{"compound": "SnSi3", "space_group": "Cmcm, no. 63", "system": "-2.25% biaxial strain parallel to (100), zero out-of-plane strain", "method": "AM05", "calculated bandgap [eV]": 0.00}
{"compound": "Ti2N2O", "space_group": "I4/mmm, no. 139", "system": "constrained to the Hf2N2O lattice", "method": "DFT (PBEsol)", "calculated bandgap [eV]": 0.68}
{"compound": "RbNiAsF6", "space_group": "P3", "method": "PBEsol0", "calculated bandgap [eV]": 6.10}
{"compound": "La2AlZn", "space_group": "Cmmm, no. 65", "method": "r²SCAN+D4+SOC", "calculated bandgap [eV]": 0.00}
{"compound": "Al3Rh3Ni2PdZn3", "space_group": "Imm2", "method": "HSE06 hybrid DFT", "calculated bandgap [eV]": 0.00}
{"compound": "Sr2Sb2O2S3", "space_group": "C2/m, no. 12", "system": "biaxially strained by -2.4% in the (001) plane", "method": "r²SCAN+rVV10", "calculated bandgap [eV]": 1.28, "experiment": "unstrained Sr2Sb2O2S3 (P21/c): band gap = 2.44 eV (powder, diffuse reflectance)"}
{"compound": "Pb2HfZrO6", "space_group": "R3", "method": "HSE06 hybrid DFT", "calculated bandgap [eV]": 3.94}
{"compound": "Al2TeSe4", "space_group": "I4/m, no. 87", "method": "r2SCAN meta-GGA", "calculated bandgap [eV]": 1.71}
{"compound": "BaYAgTe3", "space_group": "Cmcm, no. 63", "method": "DFT (PBEsol)", "calculated bandgap [eV]": 0.58}
{"compound": "r-boron nitride", "space_group": "R3m, no. 160", "method": "rev-vdW-DF2", "calculated bandgap [eV]": 4.05, "experiment": "optical gap = 5.95 eV (3-layer polytype, 8 K, micro-photoluminescence)"}
{"compound": "PtNi2Si4", "space_group": "R-3m", "system": "at 6 GPa", "method": "HSEsol", "calculated bandgap [eV]": 0.00}
{"compound": "Sr4SeTe3", "space_group": "Cmmm, no. 65", "method": "HISS+SOC", "calculated bandgap [eV]": 2.50}
{"compound": "LuWO4", "space_group": "P2/c, no. 13", "system": "at p = 20 GPa", "method": "HSEsol", "remark": "doubtful: the run may have ended in a false, metastable or unconverged electronic or spin state", "calculated bandgap [eV]": 0.00}
{"compound": "rutile ruthenium oxide", "system": "-2.25% biaxial strain parallel to (001), zero out-of-plane strain", "method": "r2SCAN meta-GGA", "calculated bandgap [eV]": 0.00, "experiment": "unstrained RuO2 (rutile, P42/mnm): band gap = 0 eV (metallic, no gap)"}
{"compound": "Ge2STe", "space_group": "R3m, no. 160", "system": "at p = 6 GPa", "method": "r²SCAN0", "calculated bandgap [eV]": 0.80}
{"compound": "InSbS4", "space_group": "P2/m, no. 10", "system": "-1.5% strain applied along the [010] axis", "method": "LDA+SOC", "calculated bandgap [eV]": 0.18}